orthorhombic calcium tin oxide
functional: LAK
bulk modulus: 161 GPa
measured: bulk modulus 163 GPa

ferroelectric sodium nitrite
functional: r2SCAN
bulk modulus: 31 GPa
measured: bulk modulus 21.9 GPa (single crystal, X-ray diffraction in a diamond anvil cell)